{"formula": "Na2ScO6Cl", "sg": "R-3", "xc": "GGA-PBEsol", "Debye characteristic temperature from elastic data [K]": 711.3}
{"formula": "CaIr2SiPb", "sg": "I4mm", "xc": "HSE12s", "calculated E_g [eV]": 0.0}
{"formula": "Zn3Ir6Mo2Cr", "sg": "Cmmm", "xc": "MACE-MPA-0 (machine-learned potential)", "E_f [eV atom⁻¹]": -0.3}
{"formula": "rock salt gallium nitride", "sg": "Fm-3m", "case": "-1% uniaxial strain along [001]", "xc": "HSE", "calculated E_g^dir [eV]": 4.109, "expt.": "unstrained GaN (wurtzite, P63mc): band gap 3.4 eV (optical)"}
{"formula": "rubidium hydrosulfide (RbHS)", "sg": "Cmcm", "case": "-1% biaxial strain in the (001) plane", "xc": "GGA-PBEsol", "calculated E_g [eV]": 2.9}
{"formula": "ScSbS2", "sg": "C2/c", "xc": "r²SCAN", "calculated E_g [eV]": 0.0}
{"formula": "ordered Ba0.25Ca0.75S", "sg": "Cmmm", "xc": "HSE", "calculated E_g [eV]": 3.2}
{"formula": "KCe2FeO6", "sg": "R-3", "xc": "HSE", "remark": "doubtful: the run may have ended in a false, metastable or unconverged electronic or spin state", "calculated E_g [eV]": 3.0}
{"formula": "Zn2Si", "sg": "R-3m", "xc": "HSE", "calculated E_g [eV]": 0.0}
{"formula": "CsPN2", "sg": "Fd-3m", "xc": "HSE", "average volume per atom [A^3/atom]": 14}
{"formula": "SnCaK2S4", "sg": "P2/m", "xc": "vdW-DF2", "minimum optical phonon frequency ω_min at the Γ point (imaginary modes negative) [cm⁻¹]": 47.81}
{"formula": "SnNiCdSe4", "sg": "I-4", "xc": "HSE", "remark": "not the ground state", "highest spin moment of any atom [μ_B]": 1.317}
{"formula": "Sn2Si3Ge3", "sg": "Pm", "xc": "DFT-LDA", "speed of sound (longitudinal, polycrystalline) [km/s]": 5.306, "aggregate shear-wave velocity V_S [km/s]": 3.167, "Debye characteristic temperature from elastic data [K]": 364.2}
{"formula": "In2Al2NP3", "sg": "Pmm2", "xc": "GGA-PBEsol", "minimum optical phonon frequency ω_min at the Γ point (imaginary modes negative) [cm⁻¹]": 66.33}
{"formula": "Ti2Sn", "sg": "Cmmm", "xc": "GGA-PBEsol", "remark": "without LO-TO splitting", "highest phonon wavenumber at q = 0 (without LO–TO splitting) [cm⁻¹]": 278}
{"formula": "RhSi2", "sg": "Fm-3m", "xc": "revTPSS", "average volume per atom [A^3/atom]": 15}
{"formula": "PtPdSi4", "sg": "P4/mmm", "case": "at 15 GPa", "xc": "HISS", "average volume per atom [A^3/atom]": 14}
{"formula": "ScPtPdIn", "sg": "F-43m", "xc": "r²SCAN", "cell parameter a [Å]": 6.535, "theoretical density [g/cm3]": 10.98, "avg. NN distance r_NN [Å]": 2.830, "shortest Pd nearest-neighbour distance [Å]": 2.830, "d_max from Pd to its first coordination shell [Å]": 2.830}
{"formula": "IrTa2Ti", "sg": "P4_2/mmc", "xc": "PET-OMat-S (machine-learned potential)", "average volume per atom [A^3/atom]": 17}
{"formula": "Au2CaGeS4", "sg": "I222", "xc": "GW (G0W0@HSE06)", "calculated E_g [eV]": 2.5}
{"formula": "cadmium metaniobate (CdNb2O6)", "sg": "C2/m", "xc": "r²SCAN", "calculated E_g [eV]": 3.8}
{"formula": "bismuth sulfoiodide (BiSI)", "sg": "P3m1", "xc": "DFT-LDA", "remark": "without LO-TO splitting", "highest phonon wavenumber at q = 0 (without LO–TO splitting) [cm⁻¹]": 241, "expt.": "BiSI (Pnma): highest zone-centre phonon 284 cm⁻¹ (film, Raman)"}
{"formula": "niobium arsenide (NbAs)", "sg": "R3m", "case": "on the lattice of ZrAs", "xc": "LAK", "density of states within about 0.2 eV of the Fermi energy [states/eV per atom]": 1.095, "average v_F [10⁵ m/s]": 2.871}
{"formula": "Cd3SSeTe", "sg": "P3m1", "xc": "r²SCAN", "hole effective mass (harmonic mean over directions) [m₀]": 0.244}